Crystal  Symmetry  Case  experimental value  Method  Remark  Result
TiRuO4  Cmmm  -  -  DFT (LDA)  -  total magnetic moment per atom 0.14 μB/atom
Sn2SbCl  P-6m2  -  -  DFT-r2SCAN  -  shear modulus (VRH average) 12.69 GPa; modulus of elasticity (Hill average) 34.23 GPa; single-crystal elastic constant C11 54.75 GPa; single-crystal elastic constant C12 27.53 GPa; single-crystal elastic constant C13 31.18 GPa; single-crystal elastic constant C33 50.17 GPa
WNi4  I4/m  -  a = 5.74, c = 3.56 Å (D1a)  DFT-PBEsol  -  lattice parameter a 5.667 Å; lattice constant c 3.510 Å; crystal density 12.33 g/cm3; nearest-neighbor distance averaged over all atoms 2.503 Å
K2As2SnS6  P-3  -  band gap 1.89 eV (powder, diffuse reflectance)  GW (G0W0@PBE)  -  calculated electronic band gap 2.18 eV
BiMn2VO7  Cm  under biaxial strain of -2% in the (001) plane  -  DFT-PBE  -  longest Mn–neighbour distance in the first coordination sphere 2.196 Å; strain along the (001) plane normal 1.488 %
RbNaPb2Cl6  P4/mmm  under 1.5 GPa pressure  -  DFT (LDA)  -  change in cell volume -4.643 %
FeNi  Pm-3m  -  FeNi (P4/mmm): volume 11.49 Å³/atom (diffraction)  DFT-PBEsol  -  V/N 11.1 Å³/atom
ZrO2  P42/nmc  +1.5% shear strain between [001] and [100]  -  DFT-PBE  -  CBM effective mass 0.82 m0
Sn4C9Si3  P3m1  -  -  DFT-r2SCAN  -  E_form 0.93 eV atom⁻¹
WSSe  P3m1  -  -  PET-OMat-S+D3(BJ) (machine-learned potential)  -  ΔE vs. P-6m2 order -3.449 meV atom⁻¹
In2PAs  R3m  -  -  PBE+D2  doubtful: it includes the strain energy of another functional's geometry  E_form 0.02 eV atom⁻¹
iron arsenide  P63/mmc  in the unit cell of FeSb  FeAs (Pnma): ordered moment 0.5 μB (for Fe, taking the order as a simple spiral, at 4 K, by neutron diffraction, on a powder)  DFT (LDA)  -  density of states within about 0.2 eV of the Fermi energy 1.279 states/eV per atom; Fermi-surface average of v_F 2.492 10⁵ m/s; spin polarisation near the Fermi level -48.00 %; maximum spin magnetic moment on a single atom 2.440 μB
zinc-blende aluminum arsenide  F-43m  under biaxial strain of -1.5% in the (110) plane  unstrained AlAs (F-43m): electronic permittivity 8.16 (300 K)  DFT-PBEsol  -  minimum optical phonon frequency ω_min at the Γ point (imaginary modes negative) 359.6 cm⁻¹; orientationally averaged electronic relative permittivity ε_r,∞ 9.456
Cu4InBi  F-43m  -  -  WC  -  E_form 0.09 eV atom⁻¹
lanthanum vanadite  Pnma  -  ordered moment 1.3 μB (distorted perovskite, for V, neutron scattering)  DFT-PBE  -  density of states within about 0.4 eV of the Fermi energy 0.493 states/eV per atom; spin polarisation near the Fermi level 96.82 %; maximum spin magnetic moment on a single atom 1.759 μB
HfTiN2  P4/mmm  -1.6% uniaxial strain along [110]  -  PET-OMat-S (machine-learned potential)  -  minimum optical phonon frequency ω_min at the Γ point (imaginary modes negative) 188.4 cm⁻¹
Al4B3P7  Cm  under biaxial strain of +1% in the (001) plane  -  DFT-r2SCAN  -  calculated direct gap E_g,dir 1.295 eV
NbWV2Ge8  Pmmm  -  -  AM05  -  V/N 14.9 Å³/atom
ScZnInO4  R3m  under biaxial strain of +1% in the (0001) plane  -  DFT-PBE  -  lattice parameter a 3.472 Å; lattice constant c 26.64 Å; crystal density 5.180 g/cm3; nearest-neighbor distance averaged over all atoms 2.063 Å; smallest first-neighbour distance of zinc 1.997 Å; longest Zn–neighbour distance in the first coordination sphere 2.076 Å
SnBiSbTe4  -  isolated sheet, in-plane uniaxial ε = +3%, ⊥ shortest lattice translation, other dimensions kept constant  -  DFT (LDA)  -  EA 4.90 eV
ScLaBiAlO6  R3  -  -  CHGNet 0.3.0 (machine-learned potential)  -  minimum optical phonon frequency ω_min at the Γ point (imaginary modes negative) 91.75 cm⁻¹
GeScSbTe4  I-4m2  +1.5% [001] uniaxial strain  -  DFT-PBE  -  lattice parameter a 6.019 Å; lattice constant c 12.20 Å; crystal density 5.632 g/cm3; nearest-neighbor distance averaged over all atoms 2.985 Å; smallest first-neighbour distance of tellurium 2.951 Å; longest Te–neighbour distance in the first coordination sphere 3.086 Å
6R-tantalum disulfide  -  initialized in form 2 of R3m  -  optB88-vdW  -  density of states within about 0.2 eV of the Fermi energy 0.555 states/eV per atom
HfZrGa  Ima2  -  -  DFT-PBE  doubtful: it includes the strain energy of another functional's geometry  E_form -0.40 eV atom⁻¹